Simulation summary

According to r2SCAN, from the Fermi surface, ThRu₃C (Pm3̄m, no. 221) has a mean plasma frequency of 4.75 eV.
According to r2SCAN, from the Fermi surface, Lu₃Sc₃Ru₂ (C2, no. 5) has a mean plasma frequency of 1.65 eV.
At the r2SCAN, from the Fermi surface level, MgCo₄Ge₆ (I4̄2m, no. 121) shows a mean plasma frequency of 2.84 eV.
According to r2SCAN+rVV10, from the Fermi surface, Li₄Ag₂PbSi (R3̄m, no. 166) has a mean plasma frequency of 4.47 eV.
At the r2SCAN+rVV10, from the Fermi surface level, Nb3AsSe3 (P63/m) shows a mean plasma frequency of 1.82 eV.
According to r2SCAN, from the Fermi surface, Fe₃GaN (R3̄m, no. 166) has a mean plasma frequency of 1.41 eV.
At the r2SCAN+rVV10, from the Fermi surface level, Ni₈Bi₈SI₂ (Pmmn, no. 59) shows a mean plasma frequency of 2.04 eV.
According to r2SCAN+rVV10, from the Fermi surface, Ti₂Mo₃Si₃ (P1, no. 1) has a mean plasma frequency of 1.73 eV.
According to r2SCAN, from the Fermi surface, Ni₄P (P4̄2₁c, no. 114) has a mean plasma frequency of 2.96 eV.
At the r2SCAN+rVV10, from the Fermi surface level, Li₅Al₆H₂F₂ (P3̄m1, no. 164) shows a mean plasma frequency of 5.97 eV.
At the r2SCAN, from the Fermi surface level, LaNiSn (Pnma, no. 62) shows a mean plasma frequency of 2.64 eV.
At the r2SCAN, from the Fermi surface level, Cs₂Rh₂Cd₄Br (P4/mmm, no. 123) shows a mean plasma frequency of 3.00 eV.
At the r2SCAN, from the Fermi surface level, Fe2VGa (Fm-3m) shows a mean plasma frequency of 3.16 eV.
According to r2SCAN+rVV10, from the Fermi surface, Ni₃GaTe₂ (P6₃/mmc, no. 194) has a mean plasma frequency of 4.02 eV.
According to r2SCAN, from the Fermi surface, Tc₃Fe₂RuGe₂ (P4̄m2, no. 115) has a mean plasma frequency of 4.23 eV.
According to r2SCAN+rVV10, from the Fermi surface, L10 TiGa (P4/mmm) has a mean plasma frequency of 5.07 eV.
At the r2SCAN+D4, from the Fermi surface level, RhTe₃ (Pnnm, no. 58) shows a mean plasma frequency of 0.50 eV.
At the r2SCAN, from the Fermi surface level, LiMgHfH₅ (P3m1, no. 156) shows a mean plasma frequency of 3.63 eV.
According to r2SCAN, from the Fermi surface, HfNbCS2 (P3m1) has a mean plasma frequency of 3.85 eV.
At the r2SCAN, from the Fermi surface level, Ta₄NiSi (P4/mcc, no. 124) shows a mean plasma frequency of 2.49 eV.
At the r2SCAN, from the Fermi surface level, MoMnGe (F4̄3m, no. 216) shows a mean plasma frequency of 4.30 eV.
According to r2SCAN+rVV10, from the Fermi surface, La3Tl5 (Cmcm) has a mean plasma frequency of 2.32 eV.
At the r2SCAN, from the Fermi surface level, Sr₃N (P6₃/mcm, no. 193) shows a mean plasma frequency of 2.82 eV.
At the r2SCAN, from the Fermi surface level, LiAu₂Br₄ (P4̄2m, no. 111) shows a mean plasma frequency of 2.03 eV.
According to r2SCAN, from the Fermi surface, Mn₂Rh₄SnSb (R3̄m, no. 166) has a mean plasma frequency of 4.54 eV.
According to r2SCAN, from the Fermi surface, SbTe₂ (P3̄m1, no. 164) has a mean plasma frequency of 4.42 eV.
At the r2SCAN, from the Fermi surface level, Ti6Ru7Sb3 (P3m1) shows a mean plasma frequency of 1.14 eV.
At the r2SCAN+rVV10, from the Fermi surface level, PdTa₂Se₅ (Cmcm, no. 63) shows a mean plasma frequency of 0.79 eV.
Experimentally, IrTe2 (P-3m1) has a plasma energy of 4.84 eV (single crystal, in the basal plane, 300 K, reflectance). According to r2SCAN+rVV10, from the Fermi surface, CdI2-type IrTe₂ has a mean plasma frequency of 5.02 eV.
At the r2SCAN, from the Fermi surface level, eta-TiNi₃ (P6₃/mmc, no. 194) shows a mean plasma frequency of 1.99 eV.
At the r2SCAN, from the Fermi surface level, RbGa₃Ge₃Te₂ (Amm2, no. 38) shows a mean plasma frequency of 3.01 eV.
At the r2SCAN+rVV10, from the Fermi surface level, Rb3Zr4Se8 (R3m) shows a mean plasma frequency of 3.01 eV.